Computed values

formula	symmetry	case	method	remark	result	experiment
AuSrSb	P-6m2	-1.6% [11-20] uniaxial strain	PBEsol	without LO-TO splitting	ω$_{max}$(Γ) 163 cm-1	-
Au5Ge	C2/m	-	PET-OMat-S (machine-learned potential)	without LO-TO splitting	ω$_{max}$(Γ) 123 cm-1	-
cubic perovskite CsHgF3	Pm-3m	-2.4% biaxial strain in the (111) plane	LDA	-	electron band mass 0.32 m_0	-
Sn$_3$ZrS$_7$Se	P3m1	applied [11-20]–[1-100] shear of +1.12%	r2SCAN+D3(BJ)	without LO-TO splitting	ω$_{max}$(Γ) 357 cm-1	-
Zr6AgP2	P-62m	-	rMS-RPBEl	doubtful: it includes the strain energy of another functional's geometry	formation energy per atom -0.67 eV per atom	-
B$_3$AlP$_2$Sb$_2$	P3m1	-	r2SCAN	without LO-TO splitting	ω$_{max}$(Γ) 799 cm-1	-
In$_2$S$_3$	C2/m	(001) plane strained biaxially by +2%	r2SCAN	without LO-TO splitting	ω$_{max}$(Γ) 305 cm-1	unstrained In2S3 (beta, I41/amd): highest zone-centre phonon 368 cm⁻¹ (300 K, Raman)
Al$_4$PAs$_2$Sb	P-4m2	using the Ga$_4$PAs$_2$Sb cell parameters	WC	-	calculated lowest direct bandgap 0.975 eV	-